Simulation summary

We ran DFT (PBE) on InSb (001) in Pa-3 (d_slab = 11.9 Å) and found that its conduction band minimum below the vacuum level is 4.17 eV. In experiments on InSb (zincblende, F-43m), the electron affinity is 4.59 eV (298 K). When the (010) surface of In4NPAs2 in Cm (6.2 Å film) is calculated with DFT (PBE), the conduction band minimum below the vacuum level is 4.39 eV. When Mg2HgZn2Te5 (11-20) in R3m (d_slab = 6.8 Å) is calculated with RPBE, the conduction band minimum below the vacuum level is 3.39 eV. We ran r²SCAN+rVV10 on a sheet of B2O3 in R-3c (4 layers) and found that its conduction band minimum below the vacuum level is 1.99 eV. We ran HSE06@PBE on a 2D sheet of HfZrO3Te (remark: doubtful) and found that its conduction band minimum below the vacuum level is 3.58 eV. We ran r²SCAN+D3(BJ)-ATM on a 2D sheet of ordered WS1.5Se0.5 in C2/m (2-layer stack) and found that its conduction band minimum below the vacuum level is 4.13 eV. We ran r2SCAN meta-GGA on a neutral tellurium vacancy in a sheet of WSeTe (36 atoms per supercell) (remark: doubtful) and found that its conduction band minimum below the vacuum level is 4.33 eV. We ran rev-vdW-DF2 on a 2D sheet of orthorhombic GeS (layer count 1) and found that its conduction band minimum below the vacuum level is 3.54 eV. Experiment gives GeS (Pnma) an electron affinity of 4.11 eV (photoemission ionisation energy minus band gap).